Relaxed structures from a DFT study of Pt on C's site in Si2CN4 (Aea2)

They can include metastable forms and reference structures, such as a clean host or a free molecule. Learned potentials proposed many of the starting structures, and made any amorphous part.

A periodic cell (11 C, 48 N, 1 Pt and 24 Si atoms, charge -2), relaxed in DD-RSH-CAM:
84
Lattice="10.9346 0 0 5.4673 -6.963 -7.2743 5.4673 6.963 -7.2743" pbc="T T T"
C 16.402 0.029 -14.338
Pt 21.488 -0.162 -14.161
N 13.852 -1.108 -11.882
C 13.678 0.072 -11.936
N 13.526 1.253 -11.93
N 18.849 1.184 -11.774
C 19.069 0 -11.707
N 19.226 -1.167 -11.555
Si 7.733 -4.024 -9.762
Si 13.193 -4.153 -9.683
Si 10.466 -2.821 -9.708
Si 15.908 -2.745 -9.691
Si 11.435 2.826 -9.726
Si 16.944 2.895 -9.659
Si 8.742 4.233 -9.705
C 10.921 0.012 -9.581
N 10.973 1.205 -9.614
Si 14.178 4.123 -9.636
N 10.867 -1.176 -9.506
N 16.078 -1.071 -9.459
C 16.372 0.082 -9.47
N 16.646 1.242 -9.434
N 17.201 -3.575 -8.957
N 11.699 -3.748 -8.909
N 8.981 -3.165 -8.914
N 14.43 -3.234 -8.925
N 12.945 3.117 -8.943
N 7.513 3.301 -8.927
N 10.239 3.806 -8.943
N 15.682 3.763 -8.871
N 6.078 -5.721 -7.393
Si 6.112 -4.087 -7.298
Si 14.249 -2.895 -7.251
Si 8.818 -2.741 -7.267
N 12.901 0.886 -7.3
Si 13 2.583 -7.29
Si 7.707 2.878 -7.274
Si 10.409 4.176 -7.273
Si 11.499 -4.126 -7.245
C 13.392 -0.189 -7.166
N 8.55 -1.082 -7.093
C 8.368 0.092 -7.13
N 8.205 1.27 -7.132
Si 15.712 3.841 -7.137
N 11.065 -5.75 -7.04
N 13.852 -1.275 -7.004
N 10.799 5.808 -7.049
N 13.012 -3.827 -6.486
N 7.566 -3.577 -6.471
N 15.759 -3.175 -6.514
N 10.306 -3.138 -6.478
N 6.206 3.087 -6.5
N 11.582 3.195 -6.517
N 8.896 3.86 -6.506
N 14.328 3.099 -6.445
N 15.346 5.198 -6.211
Si 14.361 4.272 -5.018
Si 4.949 -2.805 -4.859
Si 13.15 -4.161 -4.8
Si 7.705 -4.062 -4.846
Si 10.43 -2.74 -4.805
Si 6.062 2.798 -4.811
Si 11.524 2.915 -4.819
Si 8.752 4.218 -4.832
N 5.253 -1.164 -4.609
N 10.741 -1.091 -4.597
C 5.538 -0.009 -4.603
C 10.946 0.089 -4.594
N 11.142 1.262 -4.559
N 5.836 1.14 -4.549
N 6.195 -3.705 -4.09
N 3.453 -3.187 -4.083
N 7.564 3.229 -4.068
N 13.018 3.326 -4.132
N 4.816 3.684 -4.052
N 10.266 3.862 -4.089
N 11.658 -3.673 -4.047
N 8.934 -3.157 -4.043
N 2.656 1.275 -2.379
C 2.794 0.1 -2.312
N 8.273 -1.215 -2.169
N 2.966 -1.088 -2.24
C 8.166 -0.027 -2.202
N 8.02 1.156 -2.22

A periodic cell (11 C, 48 N, 1 Pt and 24 Si atoms, charge -2, net moment 2 μB), relaxed in DD-RSH-CAM with forces of up to 0.20 eV/Å left:
84
Lattice="10.9346 0 0 5.4673 -6.963 -7.2743 5.4673 6.963 -7.2743" pbc="T T T"
C 16.41 0.027 -14.35
Pt 10.606 -0.186 -13.977
N 13.87 -1.092 -11.885
C 13.697 0.089 -11.946
N 13.557 1.272 -11.945
N 18.878 1.17 -11.758
C 19.078 -0.022 -11.705
N 19.232 -1.189 -11.575
Si 7.74 -4.017 -9.756
Si 13.198 -4.152 -9.69
Si 10.475 -2.815 -9.726
Si 15.907 -2.746 -9.698
N 10.967 1.211 -9.651
Si 11.438 2.831 -9.742
Si 16.948 2.882 -9.669
Si 8.744 4.231 -9.707
C 10.922 0.019 -9.616
Si 14.179 4.117 -9.638
N 10.873 -1.169 -9.54
N 16.081 -1.078 -9.459
C 16.388 0.072 -9.47
N 16.677 1.227 -9.433
N 17.209 -3.564 -8.955
N 11.706 -3.74 -8.915
N 8.991 -3.152 -8.925
N 14.435 -3.234 -8.929
N 12.943 3.11 -8.946
N 7.51 3.308 -8.935
N 15.674 3.724 -8.879
N 10.244 3.809 -8.948
N 12.784 0.851 -7.363
Si 11.518 -4.131 -7.251
Si 6.119 -3.987 -7.285
Si 14.24 -2.88 -7.259
Si 8.854 -2.711 -7.278
Si 12.996 2.538 -7.298
Si 7.703 2.894 -7.279
Si 10.414 4.175 -7.275
C 13.304 -0.207 -7.205
N 11.074 -5.751 -7.055
N 5.924 -5.59 -7.066
N 8.605 -1.053 -7.116
C 8.402 0.118 -7.146
N 8.221 1.292 -7.142
Si 15.653 3.756 -7.145
N 10.801 5.809 -7.058
N 13.787 -1.278 -7.021
N 13.033 -3.843 -6.488
N 7.59 -3.524 -6.485
N 10.33 -3.137 -6.485
N 15.761 -3.098 -6.523
N 6.202 3.089 -6.505
N 11.595 3.198 -6.518
N 8.894 3.871 -6.511
N 14.35 2.906 -6.417
N 15.198 5.125 -6.311
Si 14.352 4.224 -5.049
Si 7.711 -4.049 -4.864
Si 4.949 -2.777 -4.855
Si 13.164 -4.182 -4.801
Si 10.441 -2.747 -4.808
Si 6.066 2.806 -4.816
Si 11.525 2.909 -4.822
Si 8.758 4.233 -4.837
N 5.251 -1.145 -4.579
N 10.756 -1.097 -4.596
C 5.546 0.008 -4.579
C 10.952 0.084 -4.599
N 11.141 1.258 -4.563
N 5.857 1.152 -4.525
N 6.201 -3.688 -4.106
N 11.664 -3.693 -4.057
N 3.457 -3.186 -4.087
N 7.571 3.242 -4.075
N 13.02 3.306 -4.128
N 4.814 3.682 -4.063
N 10.269 3.858 -4.094
N 8.94 -3.151 -4.048
C 2.773 0.099 -2.271
N 2.597 1.274 -2.281
N 8.296 -1.212 -2.176
N 2.967 -1.086 -2.241
C 8.182 -0.026 -2.206
N 8.037 1.159 -2.222

A periodic cell (11 C, 48 N, 1 Pt and 24 Si atoms, charge +1, net moment 1 μB), relaxed in DD-RSH-CAM with forces of up to 0.18 eV/Å left:
84
Lattice="10.9346 0 0 5.4673 -6.963 -7.2743 5.4673 6.963 -7.2743" pbc="T T T"
C 16.391 0.003 -14.342
N 13.826 -1.173 -11.903
N 19.321 -1.197 -11.928
C 13.646 0.005 -11.927
C 19.133 -0.018 -11.924
N 13.461 1.183 -11.921
N 18.935 1.155 -11.873
Si 13.145 -4.162 -9.677
Si 7.639 -4.074 -9.667
Si 10.421 -2.815 -9.688
Si 15.829 -2.775 -9.7
Si 11.458 2.813 -9.694
Si 16.948 2.796 -9.702
Si 8.744 4.099 -9.697
Si 14.19 4.137 -9.682
N 10.729 -1.173 -9.475
N 16.087 -1.13 -9.496
C 10.921 0.003 -9.494
C 16.396 0.016 -9.488
N 11.108 1.181 -9.469
N 16.707 1.165 -9.433
N 11.641 -3.764 -8.93
N 17.103 -3.634 -8.929
N 8.923 -3.231 -8.926
N 14.363 -3.214 -8.917
N 12.948 3.212 -8.925
N 7.486 3.257 -8.915
N 15.682 3.675 -8.932
N 10.23 3.771 -8.929
Si 11.469 -4.149 -7.265
Si 5.997 -3.99 -7.257
Si 8.76 -2.81 -7.26
Si 14.173 -2.802 -7.259
Si 7.691 2.803 -7.261
Si 13.097 2.804 -7.264
Si 15.84 3.941 -7.267
Si 10.395 4.151 -7.253
N 5.431 5.632 -7.173
N 8.431 -1.171 -7.072
N 13.759 -1.183 -7.059
C 8.255 0.005 -7.1
C 13.599 -0.005 -7.076
N 8.085 1.184 -7.091
N 10.716 5.791 -7.059
N 11.114 -5.786 -7.045
N 5.473 -5.642 -7.037
N 13.431 1.174 -7.049
N 12.975 -3.785 -6.504
N 7.508 -3.712 -6.494
N 10.249 -3.203 -6.496
N 15.698 -3.08 -6.495
N 6.169 3.113 -6.49
N 11.617 3.207 -6.488
N 14.355 3.709 -6.493
N 8.885 3.78 -6.504
Si 13.136 -4.173 -4.845
Si 7.667 -4.135 -4.836
Si 4.928 -2.793 -4.817
Si 10.405 -2.819 -4.831
Si 6.008 2.792 -4.804
Si 11.45 2.812 -4.824
Si 14.201 4.129 -4.83
Si 8.717 4.154 -4.834
N 10.752 -1.181 -4.598
C 10.928 -0.003 -4.625
N 11.115 1.175 -4.595
N 5.234 -1.17 -4.486
C 5.45 -0.001 -4.543
N 5.647 1.173 -4.536
N 6.16 -3.75 -4.083
N 11.637 -3.77 -4.082
N 3.426 -3.221 -4.075
N 8.897 -3.195 -4.075
N 7.505 3.196 -4.069
N 12.978 3.167 -4.069
N 4.776 3.761 -4.083
N 10.226 3.773 -4.083
N 2.915 -1.138 -2.262
C 2.7 0.025 -2.217
C 8.233 -0.011 -2.188
N 8.009 1.157 -2.198
N 8.465 -1.182 -2.136
N 2.282 1.158 -1.978
Pt 0.96 -0.032 -0.705

A periodic cell (12 C, 48 N and 24 Si atoms), relaxed in DD-RSH-CAM with forces of up to 0.13 eV/Å left:
84
Lattice="10.9346 0 0 5.4673 -6.963 -7.2743 5.4673 6.963 -7.2743" pbc="T T T"
C 10.934 0.016 -14.331
C 16.409 0 -14.339
N 13.87 -1.17 -11.888
N 19.322 -1.178 -11.871
C 13.676 0.006 -11.914
C 19.135 -0.001 -11.901
N 13.482 1.182 -11.899
N 18.946 1.175 -11.889
Si 7.667 -4.151 -9.673
Si 13.143 -4.14 -9.681
Si 10.403 -2.821 -9.68
Si 15.876 -2.812 -9.677
Si 11.477 2.814 -9.68
Si 16.938 2.823 -9.68
Si 8.742 4.143 -9.682
Si 14.203 4.151 -9.679
N 10.724 -1.177 -9.457
C 10.944 -0.006 -9.484
C 16.401 0.006 -9.482
N 11.165 1.166 -9.471
N 16.592 1.182 -9.473
N 16.208 -1.17 -9.449
N 11.639 -3.757 -8.923
N 17.103 -3.748 -8.915
N 8.903 -3.213 -8.921
N 14.372 -3.197 -8.922
N 7.508 3.208 -8.922
N 12.977 3.206 -8.919
N 10.238 3.742 -8.919
N 15.708 3.767 -8.923
Si 11.468 -4.145 -7.256
Si 8.734 -2.815 -7.257
Si 14.195 -2.81 -7.256
Si 7.677 2.824 -7.254
Si 13.151 2.826 -7.252
Si 10.416 4.142 -7.257
Si 15.878 4.159 -7.257
Si 5.997 -4.131 -7.249
N 8.399 -1.171 -7.052
C 8.204 0.005 -7.066
C 13.67 0.009 -7.057
N 10.751 5.786 -7.056
N 5.647 -5.769 -7.024
N 11.133 -5.787 -7.033
N 13.829 -1.173 -7.045
N 8.008 1.18 -7.04
N 13.509 1.19 -7.026
N 16.219 5.801 -7.046
N 12.971 -3.76 -6.496
N 7.502 -3.748 -6.494
N 10.236 -3.202 -6.499
N 15.701 -3.18 -6.497
N 6.173 3.214 -6.499
N 11.646 3.206 -6.492
N 8.911 3.762 -6.496
N 14.377 3.773 -6.491
Si 7.676 -4.139 -4.831
Si 13.142 -4.146 -4.83
Si 4.944 -2.813 -4.827
Si 10.411 -2.814 -4.833
Si 6.007 2.823 -4.832
Si 11.47 2.819 -4.827
Si 14.203 4.147 -4.822
Si 8.74 4.152 -4.83
N 5.273 -1.171 -4.594
N 10.751 -1.173 -4.62
C 5.47 0.005 -4.634
C 10.933 0.004 -4.636
N 5.668 1.18 -4.633
N 11.113 1.182 -4.613
N 6.174 -3.759 -4.071
N 11.64 -3.755 -4.072
N 3.439 -3.205 -4.074
N 8.909 -3.2 -4.072
N 7.509 3.211 -4.073
N 12.975 3.195 -4.067
N 4.775 3.759 -4.074
N 10.244 3.77 -4.071
N 2.959 -1.174 -2.195
N 8.396 -1.171 -2.188
C 2.735 -0.003 -2.205
C 8.206 0.005 -2.213
N 2.509 1.167 -2.173
N 8.015 1.182 -2.197

A periodic cell (11 C, 48 N, 1 Pt and 24 Si atoms, charge +2), relaxed in HSE06 with forces of up to 0.14 eV/Å left:
84
Lattice="10.9346 0 0 5.4673 -6.963 -7.2743 5.4673 6.963 -7.2743" pbc="T T T"
C 16.408 -0.02 -14.326
N 13.472 1.189 -11.966
C 13.671 0.008 -11.908
C 19.106 -0.041 -11.865
N 18.993 1.152 -11.869
N 13.867 -1.171 -11.815
N 19.216 -1.236 -11.806
Si 7.68 -4.231 -9.696
Si 13.143 -4.152 -9.68
Si 10.402 -2.847 -9.679
Si 15.8 -2.764 -9.733
Si 11.473 2.764 -9.682
Si 16.942 2.78 -9.708
Si 8.765 4.05 -9.686
Si 14.185 4.145 -9.683
N 10.662 -1.216 -9.375
C 16.519 -0.054 -9.424
C 10.913 -0.044 -9.436
N 11.157 1.128 -9.447
N 16.669 1.127 -9.445
N 16.397 -1.254 -9.339
N 11.628 -3.798 -8.932
N 17.041 -3.845 -8.949
N 8.891 -3.322 -8.924
N 14.343 -3.138 -8.929
N 7.48 3.24 -8.914
N 12.965 3.19 -8.931
N 10.24 3.7 -8.917
N 15.684 3.674 -8.941
N 16.363 -5.025 -8.188
Si 11.473 -4.176 -7.26
Si 8.772 -2.818 -7.269
Si 14.126 -2.75 -7.256
Si 13.127 2.835 -7.258
Si 15.854 4.006 -7.28
Si 10.406 4.126 -7.254
N 5.53 5.675 -7.348
Si 5.973 -3.771 -7.166
Si 7.681 2.813 -7.248
N 8.39 -1.19 -7.127
C 8.225 -0.002 -7.105
N 8.052 1.182 -7.051
N 10.764 5.758 -7.064
N 11.103 -5.797 -7.001
N 13.644 -1.16 -7.048
C 13.597 0.037 -7.036
N 13.544 1.23 -6.971
N 12.992 -3.806 -6.514
N 7.493 -3.698 -6.481
N 10.25 -3.209 -6.505
N 6.16 3.151 -6.484
N 11.623 3.176 -6.491
N 8.883 3.793 -6.507
N 14.351 3.811 -6.503
N 15.668 -2.946 -6.441
Si 13.137 -4.19 -4.848
Si 7.662 -4.134 -4.812
Si 10.407 -2.84 -4.832
Si 6.003 2.815 -4.802
Si 11.452 2.777 -4.835
Si 14.188 4.129 -4.816
Si 8.723 4.16 -4.837
Si 4.922 -2.752 -4.737
N 10.792 -1.215 -4.574
C 10.915 -0.024 -4.598
N 11.046 1.169 -4.551
C 5.469 0.015 -4.47
N 5.621 1.2 -4.519
N 5.307 -1.168 -4.352
N 6.135 -3.799 -4.086
N 11.623 -3.822 -4.097
N 3.409 -3.219 -4.075
N 8.885 -3.181 -4.079
N 12.999 3.079 -4.077
N 7.515 3.193 -4.077
N 4.774 3.785 -4.081
N 10.248 3.784 -4.1
N 3.126 -1.166 -2.295
C 2.7 -0.084 -2.185
C 8.241 0.001 -2.161
N 8.042 1.182 -2.168
N 8.462 -1.179 -2.098
N 2.12 1.016 -1.956
Pt 0.643 0.184 -0.725

A periodic cell (11 C, 48 N, 1 Pt and 24 Si atoms, charge +1, net moment 3 μB), relaxed in HSE06 with forces of up to 0.24 eV/Å left:
84
Lattice="10.9346 0 0 5.4673 -6.963 -7.2743 5.4673 6.963 -7.2743" pbc="T T T"
C 16.391 0.005 -14.328
N 13.798 -1.179 -11.861
N 19.268 -1.228 -11.879
C 13.654 0.011 -11.908
C 19.117 -0.037 -11.893
N 13.507 1.2 -11.916
N 18.953 1.149 -11.849
Si 13.144 -4.162 -9.696
Si 7.633 -4.093 -9.678
Si 10.421 -2.825 -9.707
Si 15.829 -2.769 -9.712
Si 11.461 2.806 -9.71
Si 16.949 2.807 -9.714
Si 8.753 4.095 -9.72
Si 14.189 4.136 -9.697
N 10.739 -1.19 -9.451
N 16.101 -1.133 -9.457
C 10.914 -0.004 -9.478
C 16.4 0.023 -9.458
N 11.083 1.183 -9.452
N 16.701 1.181 -9.402
N 15.692 3.708 -8.953
N 11.632 -3.788 -8.95
N 17.092 -3.651 -8.944
N 8.918 -3.239 -8.945
N 14.352 -3.195 -8.941
N 12.962 3.18 -8.949
N 7.494 3.261 -8.931
N 10.243 3.783 -8.948
Si 11.472 -4.151 -7.275
Si 5.999 -3.977 -7.268
Si 8.769 -2.803 -7.278
Si 14.168 -2.803 -7.275
Si 7.691 2.815 -7.273
Si 13.107 2.803 -7.278
Si 15.855 3.988 -7.277
Si 10.4 4.151 -7.266
N 8.413 -1.171 -7.083
C 8.266 0.017 -7.104
C 13.593 -0.009 -7.056
N 8.126 1.206 -7.082
N 5.426 5.652 -7.111
N 11.067 -5.769 -7.022
N 5.504 -5.626 -6.958
N 13.709 -1.2 -7.035
N 13.468 1.182 -7.021
N 10.762 5.781 -7.046
N 12.993 -3.82 -6.527
N 7.52 -3.717 -6.517
N 10.266 -3.171 -6.52
N 15.703 -3.055 -6.518
N 6.163 3.093 -6.513
N 11.611 3.184 -6.511
N 14.349 3.74 -6.516
N 8.877 3.813 -6.525
Si 13.135 -4.189 -4.859
Si 7.67 -4.129 -4.852
Si 4.929 -2.799 -4.83
Si 10.411 -2.818 -4.843
Si 6.012 2.791 -4.824
Si 11.45 2.809 -4.84
Si 14.201 4.117 -4.842
Si 8.724 4.162 -4.845
N 10.792 -1.194 -4.56
C 10.922 -0.003 -4.6
N 11.063 1.188 -4.571
N 5.258 -1.186 -4.472
C 5.45 -0.004 -4.534
N 5.623 1.18 -4.522
N 6.153 -3.778 -4.107
N 11.628 -3.796 -4.106
N 3.418 -3.214 -4.103
N 8.891 -3.172 -4.098
N 12.992 3.117 -4.089
N 7.524 3.171 -4.097
N 4.788 3.774 -4.107
N 10.246 3.803 -4.104
N 2.927 -1.147 -2.287
C 2.684 0.014 -2.204
C 8.224 -0.013 -2.171
N 8.027 1.168 -2.176
N 8.428 -1.195 -2.115
N 2.241 1.143 -1.934
Pt 0.911 -0.007 -0.629

A periodic cell (11 C, 48 N, 1 Pt and 24 Si atoms, charge -1, net moment 1 μB), relaxed in HSE06 with forces of up to 0.16 eV/Å left:
84
Lattice="10.9346 0 0 5.4673 -6.963 -7.2743 5.4673 6.963 -7.2743" pbc="T T T"
C 16.398 0.049 -14.327
Pt 10.708 -0.171 -14.012
C 13.703 0.096 -11.912
N 13.581 1.288 -11.929
N 13.839 -1.094 -11.837
C 19.023 -0.041 -11.795
N 18.903 1.16 -11.76
N 19.097 -1.236 -11.749
Si 7.746 -4.023 -9.754
Si 13.206 -4.14 -9.695
Si 10.484 -2.818 -9.723
Si 15.9 -2.705 -9.708
Si 11.436 2.838 -9.748
Si 16.957 2.911 -9.673
Si 8.749 4.234 -9.72
C 10.921 0.023 -9.6
N 10.954 1.223 -9.612
Si 14.181 4.144 -9.641
N 10.882 -1.174 -9.545
N 16.062 -1.046 -9.42
C 16.359 0.112 -9.432
N 16.635 1.278 -9.385
N 17.21 -3.53 -8.978
N 12.955 3.109 -8.973
N 10.254 3.836 -8.961
N 11.706 -3.75 -8.925
N 14.431 -3.203 -8.937
N 8.988 -3.129 -8.937
N 7.525 3.304 -8.938
N 15.707 3.815 -8.889
Si 11.513 -4.12 -7.256
Si 6.126 -3.93 -7.317
Si 14.234 -2.877 -7.262
Si 8.854 -2.711 -7.283
N 12.903 0.917 -7.274
Si 12.976 2.606 -7.318
Si 7.729 2.889 -7.284
Si 10.406 4.2 -7.283
N 5.895 -5.584 -7.207
Si 15.75 3.843 -7.168
N 8.553 -1.067 -7.069
C 13.362 -0.18 -7.134
C 8.414 0.12 -7.115
N 8.297 1.311 -7.119
N 11.034 -5.721 -7.014
N 13.778 -1.288 -6.956
N 10.819 5.821 -7.043
N 13.044 -3.874 -6.505
N 7.597 -3.576 -6.5
N 10.341 -3.098 -6.496
N 15.768 -3.094 -6.534
N 6.204 3.042 -6.518
N 11.567 3.198 -6.525
N 14.306 3.207 -6.496
N 8.879 3.921 -6.524
N 15.516 5.21 -6.157
Si 14.341 4.213 -5.011
Si 7.724 -4.041 -4.853
Si 4.948 -2.788 -4.856
Si 13.159 -4.179 -4.812
Si 10.45 -2.726 -4.814
Si 6.083 2.79 -4.813
Si 11.52 2.914 -4.824
Si 8.764 4.247 -4.84
N 10.796 -1.093 -4.553
C 5.548 -0.005 -4.55
C 10.943 0.101 -4.56
N 5.251 -1.164 -4.548
N 5.857 1.149 -4.492
N 11.083 1.29 -4.519
N 6.197 -3.711 -4.123
N 11.657 -3.706 -4.073
N 3.452 -3.192 -4.1
N 8.937 -3.108 -4.056
N 7.586 3.234 -4.087
N 13.049 3.24 -4.14
N 4.812 3.668 -4.066
N 10.292 3.908 -4.108
N 2.943 -1.089 -2.247
C 8.182 -0.013 -2.164
C 2.759 0.102 -2.237
N 8.072 1.18 -2.192
N 2.584 1.285 -2.191
N 8.268 -1.209 -2.097

A periodic cell (11 C, 48 N, 1 Pt and 24 Si atoms, charge -2, net moment 2 μB), relaxed in HSE06:
84
Lattice="10.9346 0 0 5.4673 -6.963 -7.2743 5.4673 6.963 -7.2743" pbc="T T T"
C 16.408 0.04 -14.334
Pt 10.597 -0.218 -13.987
C 13.698 0.1 -11.928
N 13.583 1.292 -11.939
N 13.844 -1.09 -11.848
C 19.086 -0.048 -11.654
N 18.878 1.147 -11.73
N 19.251 -1.222 -11.498
Si 7.746 -4.006 -9.763
Si 11.44 2.829 -9.753
Si 13.2 -4.157 -9.706
Si 10.482 -2.81 -9.739
Si 15.908 -2.739 -9.699
N 10.917 1.22 -9.673
Si 16.954 2.894 -9.672
Si 8.755 4.235 -9.726
C 10.922 0.02 -9.623
Si 14.17 4.112 -9.648
N 10.924 -1.176 -9.527
N 16.079 -1.075 -9.413
C 16.389 0.082 -9.428
N 16.68 1.244 -9.385
N 17.203 -3.584 -8.97
N 12.957 3.069 -8.961
N 10.261 3.829 -8.963
N 11.701 -3.757 -8.935
N 14.428 -3.228 -8.941
N 8.989 -3.119 -8.941
N 7.522 3.317 -8.947
N 15.679 3.756 -8.898
N 12.728 0.814 -7.366
Si 11.51 -4.125 -7.263
Si 6.123 -4.02 -7.298
Si 14.238 -2.904 -7.262
Si 8.856 -2.69 -7.289
Si 13.003 2.503 -7.303
Si 7.711 2.931 -7.285
Si 10.434 4.186 -7.285
C 13.27 -0.241 -7.185
Si 15.636 3.764 -7.163
N 5.953 -5.633 -7.065
N 8.598 -1.032 -7.096
C 8.409 0.149 -7.125
N 8.245 1.334 -7.111
N 11.013 -5.726 -7.033
N 13.771 -1.308 -6.969
N 10.856 5.809 -7.042
N 13.04 -3.895 -6.504
N 7.594 -3.527 -6.508
N 10.346 -3.095 -6.503
N 15.77 -3.113 -6.54
N 6.203 3.133 -6.522
N 11.599 3.186 -6.53
N 8.902 3.92 -6.526
N 14.379 2.842 -6.424
N 15.093 5.135 -6.351
Si 14.336 4.206 -5.049
Si 7.719 -4.035 -4.881
Si 4.949 -2.787 -4.87
Si 13.163 -4.208 -4.806
Si 10.449 -2.74 -4.816
Si 6.072 2.812 -4.837
Si 11.52 2.913 -4.83
Si 8.763 4.249 -4.842
N 5.23 -1.15 -4.576
N 10.797 -1.102 -4.556
C 5.545 0.005 -4.593
C 10.95 0.092 -4.565
N 5.876 1.153 -4.55
N 11.096 1.28 -4.527
N 6.207 -3.689 -4.119
N 11.655 -3.717 -4.073
N 3.453 -3.194 -4.105
N 8.938 -3.123 -4.066
N 7.582 3.234 -4.094
N 13.027 3.284 -4.145
N 4.816 3.684 -4.08
N 10.286 3.897 -4.108
N 2.97 -1.082 -2.251
C 2.788 0.111 -2.265
N 2.625 1.295 -2.253
N 8.233 -1.234 -2.159
C 8.159 -0.037 -2.196
N 8.048 1.158 -2.213

A periodic cell (11 C, 48 N, 1 Pt and 24 Si atoms, charge -4), relaxed in HSE06:
84
Lattice="10.9346 0 0 5.4673 -6.963 -7.2743 5.4673 6.963 -7.2743" pbc="T T T"
C 16.4 -0.015 -14.357
Pt 11.492 -0.15 -13.268
C 13.19 0.003 -12.121
N 13.696 -1.163 -11.811
C 19.061 -0.007 -11.751
N 18.903 1.187 -11.77
N 13.651 1.145 -11.679
N 19.161 -1.195 -11.642
Si 7.72 -4.038 -9.783
Si 10.466 -2.856 -9.76
Si 11.434 2.782 -9.783
Si 14.149 4.037 -9.755
Si 13.171 -4.212 -9.738
Si 15.882 -2.805 -9.72
Si 16.903 2.861 -9.691
Si 8.725 4.192 -9.733
N 10.95 -1.233 -9.6
C 10.959 -0.034 -9.607
N 10.945 1.166 -9.532
N 16.158 -1.151 -9.386
C 16.367 0.03 -9.441
N 16.605 1.208 -9.412
N 11.667 -3.824 -8.958
N 17.143 -3.726 -8.967
N 14.387 -3.266 -8.969
N 8.957 -3.121 -8.967
N 12.926 3.085 -8.971
N 7.49 3.261 -8.97
N 10.224 3.769 -8.98
N 15.681 3.812 -8.932
N 9.049 -0.899 -7.353
Si 11.471 -4.166 -7.282
Si 14.207 -2.931 -7.297
Si 8.867 -2.595 -7.32
Si 13.007 2.644 -7.311
Si 7.678 2.898 -7.295
Si 10.379 4.133 -7.299
Si 6.234 -3.921 -7.226
C 8.58 0.192 -7.226
N 13.04 0.949 -7.208
Si 15.751 4.017 -7.192
C 13.404 -0.186 -7.15
N 8.153 1.297 -7.067
N 10.842 5.755 -7.096
N 11.046 -5.786 -7.044
N 13.73 -1.333 -7.042
N 15.705 -3.19 -6.561
N 6.157 3.064 -6.565
N 12.999 -3.902 -6.529
N 10.307 -3.163 -6.532
N 7.518 -3.038 -6.465
N 11.548 3.142 -6.54
N 14.306 3.328 -6.531
N 8.866 3.876 -6.547
N 6.689 -5.295 -6.429
N 4.664 5.341 -6.181
Si 7.529 -4.383 -5.122
Si 14.458 4.364 -5.098
Si 4.922 -2.852 -4.888
Si 6.054 2.773 -4.872
Si 13.111 -4.166 -4.83
Si 10.336 -2.827 -4.832
Si 11.508 2.881 -4.829
Si 8.68 4.282 -4.844
N 5.169 -1.193 -4.637
N 10.74 -1.163 -4.602
C 5.475 -0.037 -4.646
C 10.921 0.028 -4.604
N 5.774 1.12 -4.596
N 11.101 1.217 -4.56
N 13.02 3.271 -4.157
N 6.135 -3.75 -4.127
N 11.609 -3.748 -4.093
N 3.392 -3.174 -4.126
N 8.862 -3.241 -4.127
N 7.573 3.104 -4.128
N 4.803 3.639 -4.092
N 10.244 3.836 -4.122
C 2.788 0.073 -2.271
N 2.654 1.259 -2.291
N 8.244 -1.279 -2.192
N 2.941 -1.124 -2.229
C 8.151 -0.087 -2.205
N 8.042 1.113 -2.168

A periodic cell (11 C, 48 N, 1 Pt and 24 Si atoms, charge -1, net moment 3 μB), relaxed in HSE06 with forces of up to 0.25 eV/Å left:
84
Lattice="10.9346 0 0 5.4673 -6.963 -7.2743 5.4673 6.963 -7.2743" pbc="T T T"
C 16.401 0.039 -14.337
Pt 11.027 -0.271 -13.719
C 13.703 0.099 -11.916
N 13.579 1.29 -11.947
N 13.828 -1.095 -11.838
C 19.034 -0.059 -11.786
N 18.864 1.138 -11.836
N 19.164 -1.245 -11.667
Si 7.735 -4.027 -9.763
Si 11.419 2.82 -9.762
Si 13.199 -4.154 -9.698
Si 10.474 -2.828 -9.736
Si 15.891 -2.725 -9.712
N 10.906 1.209 -9.671
Si 16.952 2.888 -9.681
Si 8.74 4.226 -9.729
C 10.907 0.008 -9.625
Si 14.166 4.121 -9.647
N 10.903 -1.19 -9.545
N 16.055 -1.066 -9.423
C 16.374 0.087 -9.437
N 16.676 1.246 -9.392
N 17.19 -3.57 -8.982
N 12.939 3.08 -8.982
N 10.244 3.822 -8.97
N 11.693 -3.77 -8.939
N 14.416 -3.204 -8.944
N 8.977 -3.131 -8.948
N 7.514 3.303 -8.946
N 15.685 3.766 -8.895
Si 11.499 -4.127 -7.266
Si 6.113 -3.962 -7.315
Si 14.225 -2.874 -7.271
Si 8.851 -2.706 -7.295
N 12.799 0.867 -7.329
Si 12.954 2.559 -7.327
Si 7.719 2.894 -7.291
Si 10.407 4.194 -7.293
C 13.326 -0.197 -7.159
Si 15.706 3.781 -7.174
N 5.902 -5.606 -7.121
N 8.583 -1.055 -7.096
C 8.42 0.129 -7.126
N 8.281 1.316 -7.113
N 11.007 -5.727 -7.03
N 13.818 -1.268 -6.951
N 10.854 5.807 -7.047
N 13.028 -3.863 -6.518
N 7.588 -3.553 -6.512
N 10.332 -3.104 -6.502
N 15.752 -3.121 -6.54
N 6.195 3.039 -6.528
N 14.295 3.096 -6.485
N 11.554 3.179 -6.533
N 8.875 3.925 -6.532
N 15.441 5.152 -6.213
Si 14.337 4.193 -5.03
Si 7.715 -4.033 -4.872
Si 4.936 -2.798 -4.866
Si 13.144 -4.192 -4.83
Si 10.443 -2.738 -4.818
Si 6.077 2.776 -4.826
Si 11.505 2.904 -4.831
Si 8.752 4.24 -4.844
N 5.213 -1.168 -4.553
N 10.791 -1.105 -4.554
C 5.538 -0.017 -4.561
C 10.936 0.09 -4.563
N 5.874 1.129 -4.51
N 11.075 1.278 -4.52
N 6.191 -3.713 -4.131
N 11.647 -3.724 -4.078
N 3.442 -3.213 -4.107
N 8.925 -3.11 -4.063
N 7.579 3.218 -4.092
N 13.03 3.243 -4.148
N 4.81 3.655 -4.079
N 10.28 3.903 -4.115
N 2.945 -1.094 -2.256
C 2.756 0.096 -2.252
C 8.183 -0.029 -2.156
N 8.073 1.164 -2.191
N 2.576 1.279 -2.209
N 8.275 -1.226 -2.08
